First-principles data

C₂H₆N₁₀O₂ (space group P-1), under 6 GPa
functional: r²SCAN+D3(BJ)
average volume per atom: 7.4 Å³ per atom
lab value: C2H6N10O2 (P-1) at ambient pressure: volume 8.77 Å³/atom (298 K, diffraction)

ordered Rb₀.₅K₀.₅CO (space group Cmcm)
functional: r2SCAN
average volume per atom: 17.4 Å³ per atom

Ge₄Si₇C (space group P3m1)
functional: PET-MAD-S 1.6 (machine-learned potential)
average volume per atom: 19.3 Å³ per atom

OsTl2 (space group Fddd)
functional: PET-OMAD-S (machine-learned potential)
remark: doubtful
average volume per atom: 23.5 Å³ per atom

NiFePt₁₀ (space group P2/m)
functional: EAM (force field)
remark: not the ground state
average volume per atom: 14.5 Å³ per atom

Co₆PdPt₅ (space group Immm), (001) biaxial strain, ε = +1.6%
functional: EAM (force field)
average volume per atom: 13.0 Å³ per atom

BeCu2PbTe4 (space group P1)
functional: SevenNet-0 (machine-learned potential)
average volume per atom: 28.9 Å³ per atom

ordered Sn₀.₅Ge₀.₅Se₀.₂₅S₀.₂₅Te₀.₅ (space group Pm), under 3 GPa
functional: HSE06
average volume per atom: 25.3 Å³ per atom

Sc₄Ba₃O₉ (space group R-3)
functional: SevenNet-0+D3(BJ) (machine-learned potential)
remark: doubtful
average volume per atom: 14.5 Å³ per atom

Ni₃As₂SnP₅ (space group P2₁/m)
functional: PBE
average volume per atom: 17.3 Å³ per atom

C₆H₁₆O₁₄ (space group P-1), under 1 GPa
functional: r²SCAN+D3(BJ)
average volume per atom: 7.0 Å³ per atom
lab value: C6H16O14 (P-1) at ambient pressure: volume 7.50 Å³/atom (295 K, diffraction)

Ag₅LaSe₄ (space group C2/m), (100) biaxial strain, ε = -1.6%
functional: SG4
average volume per atom: 22.8 Å³ per atom

Ti₂TaSe₆ (space group C2/m)
functional: HSE06+D3(BJ)
average volume per atom: 20.8 Å³ per atom

SnAuNi (space group F-43m)
functional: r2SCAN
average volume per atom: 19.2 Å³ per atom

In₂Ir (space group Fddd), [100] axis strained uniaxially by -1.5%
functional: MACE-MPA-0 (machine-learned potential)
average volume per atom: 20.4 Å³ per atom

Zn₃Ni₂Ba (space group Cmcm)
functional: PBEsol
average volume per atom: 17.3 Å³ per atom